{"formula": "Rb2BrCl", "sg": "P21/m", "xc": "r2SCAN+rVV10", "magnetic moment per atom [μB/atom]": 0.00}
{"formula": "cubic Li₃VO₄", "sg": "P4̄3m, no. 215", "xc": "r²SCAN", "static dielectric constant κ": 6.4, "observed": "Li3VO4 (Pmn21): static permittivity = 6.65 (powder, microwave dielectric measurement)"}
{"formula": "triclinic Hg₂Mo₂O₇", "sg": "P1̄, no. 2", "xc": "r²SCAN", "calculated VBM–CBM gap [eV]": 2.62}
{"formula": "h-BN", "sg": "P6₃/mmc, no. 194", "case": "gap: G0W0", "xc": "the Bethe-Salpeter equation (on r2SCAN's bands, from G0W0's gap)", "calculated energy of the lowest optically active exciton (with Eg from G0W0) [eV]": 5.32}
{"formula": "alpha-TeO₂", "sg": "P4₁2₁2, no. 92", "case": "temperature: 300, bands: hse06, carriers: holes, doping: 19", "xc": "derived from HSE06 and from r2SCAN's bands fitted to HSE06's (with spin-orbit coupling)", "calculated band gap with SOC [eV]": 4.06, "observed": "optical gap = 3.75 eV (α)"}
{"formula": "hexagonal Lu₃Pd₂PtPb₃", "sg": "P6̄2m, no. 189", "xc": "r²SCAN", "average volume per atom [Å^3/atom]": 21.9}
{"formula": "orthorhombic RbBiTi₂O₆", "sg": "Amm2, no. 38", "xc": "LDA, of the electrons alone", "refractive index n": 2.393, "n_max − n_min": 0.120}
{"formula": "ilmenite-type KSbO₃", "xc": "r²SCAN", "crystal density [g/cc]": 4.51, "signed distance to the hull of all other phases (positive above) [meV atom⁻¹]": 6, "cohesive energy per atom [eV atom⁻¹]": 4.16}
{"formula": "monoclinic FeGaTe₂", "sg": "C2/m, no. 12", "xc": "r2SCAN+rVV10", "highest magnetic moment on any atom [μ_B]": 3.13, "μ_0M_s [T]": 0.00, "FM stabilisation energy against the most favourable competing order [meV per magnetic atom]": -123}
{"formula": "cubic CsCrI₃", "sg": "Pm3̄m, no. 221", "xc": "r2SCAN+rVV10", "highest magnetic moment on any atom [μ_B]": 3.81, "μ_0M_s [T]": 0.25, "modulus of the electron spin polarization P(EF) [%]": 100, "FM stabilisation energy against the most favourable competing order [meV per magnetic atom]": 95, "observed": "CsCrI3 (β, Pbcn): ordered moment = 3.16 μB (for Cr, 1.2 K, neutron diffraction)"}
{"formula": "rhombohedral NaSbP₂Se₆", "sg": "R3, no. 146", "xc": "r2SCAN+rVV10", "calculated VBM–CBM gap [eV]": 1.63}
{"formula": "hexagonal LiBaP", "sg": "P6̄m2, no. 187", "xc": "r2SCAN+rVV10", "E_f [eV atom⁻¹]": -1.08}